DFT results

| compound | symmetry | system | functional | remark | result | experiment |
|---|---|---|---|---|---|---|
| Mo1 Na2 O2 Se2 | C2/c | - | DFT (PBEsol) | - | average distance from the Se site to its first coordination shell 2.352 Å | - |
| Ga2Al3As3Sb2 | Imm2 | - | r2SCAN+SOC | doubtful: it includes the strain energy of another functional's geometry | formation energy per atom -0.4 eV/atom | - |
| Cl2 Cu1 Li4 N1 | Immm | - | PET-MAD-S 1.6 (machine-learned potential) | - | wavenumber of the lowest-lying optical phonon at the Brillouin zone centre (negative if imaginary) 104.4 cm^-1 | - |
| smithsonite (zinc carbonate) | - | at a pressure of 4.5 GPa | DFT (PBEsol) | - | volume 9 Å³/atom | ZnCO3 (R-3c) at ambient pressure: volume 9.39 Å³/atom (diffraction) |
| Au1 B4 Ba2 Co2 Rh1 | C222 | - | r2SCAN meta-GGA | - | volume 17 Å³/atom | - |
| Cd2 S2 Se3 Zn3 | R3m | (11-20) plane strained biaxially by -1% | r2SCAN meta-GGA | - | energy relative to the unstrained structure 1.611 meV per atom; ⟨σ∥⟩ (tension positive) -1.091 GPa | - |
| Hg1 P1 Sb1 | Cm | ε_[010] = +0.8%, uniaxial | r2SCAN+D3(BJ) | - | volume 28 Å³/atom | - |
| CuAl | P4/mmm | - | BEEF-vdW | - | volume 14 Å³/atom | CuAl (C2/m): volume 14.03 Å³/atom (diffraction) |
| Ga1 Ge2 In2 S6 Sc1 | C2 | - | DFT (PBEsol) | doubtful: the gap is so narrow that the bands may be inverted | harmonic average of the effective mass of holes over crystal directions 0.453 m₀ | - |
| ilmenite nickel(II) titanate | - | under uniaxial strain of +4.5% in the [1-100] direction, other dimensions fixed | PET-OMat-S (machine-learned potential) | not the ground state | energy relative to the unstrained structure 19.13 meV per atom; σ (uniaxial, tension positive) 12.71 GPa | - |
| intermetallic MgTiRhGa | F-43m | - | DFT (PBEsol) | - | static dielectric constant 40 | - |
| Fr2AgAsCl6 | Fm-3m | - | DFT (PBEsol) | - | B0 33 GPa | - |
| Cd2 Mg1 Pb1 Se6 Zn2 | Cm | - | r2SCAN meta-GGA | - | mean clamped-ion dielectric constant 6.629; long-wavelength refractive index n∞ averaged over polarisation directions 2.575 | - |
| Ba3 Bi2 Ca3 H3 Sb1 | R32 | at a pressure of 2 GPa | DFT (PBEsol) | - | wavenumber of the lowest-lying optical phonon at the Brillouin zone centre (negative if imaginary) 42.16 cm^-1 | - |
| ordered GaP0.8Sb0.2 | R3m | - | evGW0@r2SCAN | - | calculated energy gap 1.0 eV | - |
| hafnium niobium ruthenium nitride HfNb2Ru3N6 | P312 | - | r2SCAN meta-GGA | - | volume 10 Å³/atom | - |